compound  space group  expt.  theory  remark  result
Ti5Pd  Cmmm  -  r2SCAN+rVV10  -  largest atomic moment 0.59 μB; magnetisation 0.00 T; size of the spin polarisation at Fermi level 0.00 %; lead of parallel spins over the best other order -22 meV per magnetic atom
Li2Mn3I8  R-3m  -  r2SCAN+rVV10  -  largest atomic moment 4.55 μB; magnetisation 0.00 T; lead of parallel spins over the best other order -6 meV per magnetic atom
LuFe6Sn6  P6/mmm  -  PBEsol  -  largest atomic moment 2.15 μB; magnetisation 0.00 T; size of the spin polarisation at Fermi level 0.00 %; lead of parallel spins over the best other order -26 meV per magnetic atom
Bi3FeNb12O36  P1  -  r2SCAN  the magnetic order is undecided  largest atomic moment 3.77 μB; magnetisation 0.09 T; lead of parallel spins over the best other order 0.0 meV per magnetic atom
TiTa3  Fm-3m  -  r2SCAN  -  largest atomic moment 0.74 μB; magnetisation 0.19 T; size of the spin polarisation at Fermi level 3 %; lead of parallel spins over the best other order 30 meV per magnetic atom
caledonite Pb5Cu2(CO3)(SO4)3(OH)6  -  -  r2SCAN  -  largest atomic moment 0.69 μB; magnetisation 0.00 T; lead of parallel spins over the best other order -6 meV per magnetic atom
Ti2Ge  P6_3/mmc  -  r2SCAN  -  largest atomic moment 0.41 μB; magnetisation 0.00 T; size of the spin polarisation at Fermi level 0.00 %; lead of parallel spins over the best other order -7 meV per magnetic atom
epsilon-FeSi  P213  FeSi (phase not stated): saturation moment per atom = 0.1 μB (5 K, disordered alloy, per Fe atom, magnetisation measurements)  r2SCANh  -  largest atomic moment 1.75 μB; magnetisation 0.00 T
CoCr3Te8  C2/m  -  r2SCAN+rVV10  -  largest atomic moment 3.01 μB; magnetisation 0.00 T; size of the spin polarisation at Fermi level 0.00 %; lead of parallel spins over the best other order -10 meV per magnetic atom
Ga4NbO8  C2/m  -  r2SCAN  -  largest atomic moment 0.26 μB; magnetisation 0.00 T; lead of parallel spins over the best other order -22 meV per magnetic atom
Sr16Ni15RuO48  P1  -  r2SCAN+U  the magnetic order is undecided  largest atomic moment 1.40 μB; magnetisation 0.02 T
CeCo2Si2  I4/mmm  -  r2SCAN  -  largest atomic moment 0.73 μB; magnetisation 0.07 T; size of the spin polarisation at Fermi level 12 %
Ca7Ce8Re8CdH48  F-43m  -  r2SCAN+U  the magnetic order is undecided  largest atomic moment 0.96 μB; magnetisation 0.12 T; lead of parallel spins over the best other order 0.0 meV per magnetic atom
CaMnCl4  P2/c  -  r2SCAN+U+rVV10  the magnetic order is undecided  largest atomic moment 4.49 μB; magnetisation 0.00 T; lead of parallel spins over the best other order 0.0 meV per magnetic atom
Ba2CoSi2O7  P-421m  -  r2SCAN  -  largest atomic moment 2.48 μB; magnetisation 0.00 T; lead of parallel spins over the best other order -6 meV per magnetic atom
Lu17PtAl6O36  P1  -  r2SCAN  the magnetic order is undecided  largest atomic moment 0.49 μB; magnetisation 0.02 T; lead of parallel spins over the best other order 0.0 meV per magnetic atom
FePt7N16  R-3  -  r2SCAN  -  largest atomic moment 1.98 μB; magnetisation 0.00 T; lead of parallel spins over the best other order -12 meV per magnetic atom
Zn2Fe7O12  I4_1/amd  -  r2SCAN+U  -  largest atomic moment 4.02 μB; magnetisation 1.33 T; lead of parallel spins over the best other order -45 meV per magnetic atom
La16MnCu15Sb32  I-42m  -  r2SCAN+rVV10  the magnetic order is undecided  largest atomic moment 3.98 μB; magnetisation 0.00 T; size of the spin polarisation at Fermi level 0.00 %; lead of parallel spins over the best other order -1 meV per magnetic atom
V12Ni  R-3m  -  revTPSS  -  largest atomic moment 0.38 μB; magnetisation 0.07 T; size of the spin polarisation at Fermi level 16 %; lead of parallel spins over the best other order 10 meV per magnetic atom
Fe3Ni13  P-6m2  -  r2SCAN  -  largest atomic moment 3.15 μB; magnetisation 1.24 T; size of the spin polarisation at Fermi level 64 %; lead of parallel spins over the best other order 35 meV per magnetic atom
NiO  Fm-3m  ordered moment = 1.77 μB (rocksalt (cubic), antiferromagnetic, for Ni)  r2SCAN  -  largest atomic moment 1.57 μB; magnetisation 0.00 T; lead of parallel spins over the best other order -168.3 meV per magnetic atom
KCrF6  R-3  -  r2SCAN+U  the magnetic order is undecided  largest atomic moment 0.87 μB; magnetisation 0.11 T; lead of parallel spins over the best other order 0.0 meV per magnetic atom
Ag3V4O12  P1  -  r2SCAN  -  largest atomic moment 0.36 μB; magnetisation 0.00 T; lead of parallel spins over the best other order -1 meV per magnetic atom
Co8GaB15O32  P1  -  r2SCAN+U  -  largest atomic moment 2.64 μB; magnetisation 0.00 T; lead of parallel spins over the best other order -5 meV per magnetic atom
YCo2Ge2  I4/mmm  -  r2SCAN  -  largest atomic moment 0.92 μB; magnetisation 0.00 T; size of the spin polarisation at Fermi level 0.00 %; lead of parallel spins over the best other order -30 meV per magnetic atom
Ag4CuF5  I4/m  -  r2SCAN  -  largest atomic moment 0.78 μB; magnetisation 0.00 T; size of the spin polarisation at Fermi level 0.00 %; lead of parallel spins over the best other order -49 meV per magnetic atom
denningite-type CuMnTe4O10  -  -  r2SCAN+U  the magnetic order is undecided  largest atomic moment 4.33 μB; magnetisation 0.00 T; lead of parallel spins over the best other order -5 meV per magnetic atom
Sc3Si2  P4/mbm  -  r2SCAN+rVV10  the magnetic order is undecided  largest atomic moment 0.14 μB; magnetisation 0.07 T; size of the spin polarisation at Fermi level 7 %; lead of parallel spins over the best other order 2 meV per magnetic atom
BaLa7Ti8Sb8O48  C2  -  r2SCANh  the magnetic order is undecided  largest atomic moment 0.26 μB; magnetisation 0.01 T
KNaGdNbO5  P4/nmm  -  r2SCAN  the magnetic order is undecided  largest atomic moment 6.90 μB; magnetisation 0.62 T; lead of parallel spins over the best other order 0.0 meV per magnetic atom
Ti2CoNi5  Cmcm  -  r2SCAN  -  largest atomic moment 1.02 μB; magnetisation 0.10 T; size of the spin polarisation at Fermi level 82 %; lead of parallel spins over the best other order 28 meV per magnetic atom